According to DFT-r2SCAN, NbPt3 (Pm-3m, #221) (cell parameters taken from NbCo3) (remark: without LO-TO splitting) has a top zone-centre optical mode of 344 cm⁻¹. At the HISS level, ordered PbSe0.5Te0.5 (P4/nmm, #129) (under biaxial strain of +0.8% in the (001) plane) (remark: without LO-TO splitting) shows a top zone-centre optical mode of 129 cm⁻¹. At the AM05 level, MoPt2Al (P4/mmm, #123) (remark: without LO-TO splitting) shows a top zone-centre optical mode of 335 cm⁻¹. According to DFT-PBEsol, TiCuB (Cmcm, #63) (-2.25% (001) biaxial strain, out-of-plane dimension fixed) (remark: without LO-TO splitting) has a top zone-centre optical mode of 884 cm⁻¹. At the DFT-PBEsol level, Sr2GeO4 (Fddd, #70) (remark: without LO-TO splitting) shows a top zone-centre optical mode of 722 cm⁻¹. At the HISS level, PtNi2Ga (P4/mmm) (remark: doubtful: it relaxed to a cell whose proportions differ from the given one's by over 8%; without LO-TO splitting) shows a top zone-centre optical mode of 235 cm⁻¹. At the DFT-r2SCAN level, InAlGa2O6 (Cm, #8) (remark: without LO-TO splitting) shows a top zone-centre optical mode of 753 cm⁻¹. At the PET-MAD-S 1.6 (machine-learned potential) level, InGa3As3Sb (P3m1, #156) (remark: without LO-TO splitting) shows a top zone-centre optical mode of 261 cm⁻¹. In the lab, RbN3 (I4/mcm) shows a highest zone-centre phonon of 2008 cm⁻¹ (infrared). According to DFT-r2SCAN, RbN3 (R-3m, #166) (remark: without LO-TO splitting) has a top zone-centre optical mode of 2206 cm⁻¹. At the DFT-PBEsol level, Tl2HSBr (P4mm) (on the lattice of Tl2HSI) (remark: without LO-TO splitting) shows a top zone-centre optical mode of 2532 cm⁻¹. According to r2SCAN+D3(BJ)-ATM, MgSc2SiN4 (I-42m, #121) (remark: without LO-TO splitting) has a top zone-centre optical mode of 779 cm⁻¹. According to DFT-r2SCAN, TaNb2Cr2Mo (Cmmm, #65) (+2.4% (010) biaxial strain, out-of-plane dimension fixed) (remark: without LO-TO splitting) has a top zone-centre optical mode of 235 cm⁻¹. At the DFT-r2SCAN level, ZnInSn (P4/nmm) (on the lattice of ZnInGa) (remark: without LO-TO splitting) shows a top zone-centre optical mode of 214 cm⁻¹. According to PET-OMAD-S (machine-learned potential), CdZn3Se2Te2 (Cm) (remark: without LO-TO splitting) has a top zone-centre optical mode of 208 cm⁻¹. According to DFT-PBEsol, Ag2CuIn (F-43m, #216) (remark: without LO-TO splitting) has a top zone-centre optical mode of 159 cm⁻¹. According to MACE-MPA-0 (machine-learned potential), Ni2Ge2STe3 (R3m, #160) (cell parameters taken from Pb2Ge2STe3) (remark: without LO-TO splitting) has a top zone-centre optical mode of 186 cm⁻¹. At the DFT-r2SCAN level, LaSF (P-6m2, #187) (remark: without LO-TO splitting) shows a top zone-centre optical mode of 341 cm⁻¹. At the r2SCAN+D3(BJ) level, Sb4O2S2TeSe (Cm, #8) (+2% strain applied along the [010] axis) (remark: without LO-TO splitting) shows a top zone-centre optical mode of 587 cm⁻¹. According to DFT-r2SCAN, Sn2Si3C3 (Pm) (+0.5% biaxial strain in the (100) plane) (remark: without LO-TO splitting) has a top zone-centre optical mode of 994 cm⁻¹. At the MACE-MPA-0 (machine-learned potential) level, BaSnS3 (R-3c) (remark: without LO-TO splitting) shows a top zone-centre optical mode of 285 cm⁻¹. According to DFT-PBEsol, ZnHgS2 (Pmn21) (-0.75% biaxial strain in the (001) plane) (remark: without LO-TO splitting) has a top zone-centre optical mode of 328 cm⁻¹. According to MACE-MPA-0 (machine-learned potential), LaMnSbO6 (P312) (-2% biaxial strain in the (10-10) plane) (remark: without LO-TO splitting) has a top zone-centre optical mode of 677 cm⁻¹. According to PET-OMat-S (machine-learned potential), AgCuIn2Te4 (I-42m) (+2% biaxial strain in the (001) plane, other dimensions held) (remark: without LO-TO splitting) has a top zone-centre optical mode of 154 cm⁻¹. According to DFT-r2SCAN, chalcopyrite MgSiAs2 (I-42d, #122) (under biaxial strain of +0.8% in the (100) plane) (remark: without LO-TO splitting) has a top zone-centre optical mode of 389 cm⁻¹. According to DFT-PBEsol, orthorhombic LaGaO3 (Pnma, #62) (+3% shear deformation between [001] and [010]) (remark: without LO-TO splitting) has a top zone-centre optical mode of 682 cm⁻¹. According to DFT-PBEsol, Zn2GaAl3O8 (R-3m) (+2.4% biaxial strain in the (0001) plane) (remark: without LO-TO splitting) has a top zone-centre optical mode of 702 cm⁻¹. According to DFT-PBEsol, InGa3AlSb5 (R3m, #160) (+2% (0001) biaxial strain, out-of-plane dimension fixed) (remark: without LO-TO splitting) has a top zone-centre optical mode of 304 cm⁻¹. According to PET-OMat-S (machine-learned potential), TlBiTe2 (R3m, #160) (remark: without LO-TO splitting) has a top zone-centre optical mode of 113 cm⁻¹. According to DFT-r2SCAN, Pb2Zn2SeSTe2 (Pm, #6) (cell parameters taken from Pb2Sn2SeSTe2) (remark: doubtful: a control may not isolate what it is meant to, or may not be quite as described; without LO-TO splitting) has a top zone-centre optical mode of 316 cm⁻¹. At the DFT-r2SCAN level, V2CuS4 (Imm2, #44) (P = 5 GPa) (remark: without LO-TO splitting) shows a top zone-centre optical mode of 550 cm⁻¹. At the DFT-HSE06 level, LiFe2IO6 (R3, #146) (remark: without LO-TO splitting) shows a top zone-centre optical mode of 715 cm⁻¹. At the rVV10 level, GeBi4Te7 (P-3m1, #164) (uniaxial ε_[11-20] = -2.4%, ε_⊥ = 0) (remark: without LO-TO splitting) shows a top zone-centre optical mode of 143 cm⁻¹.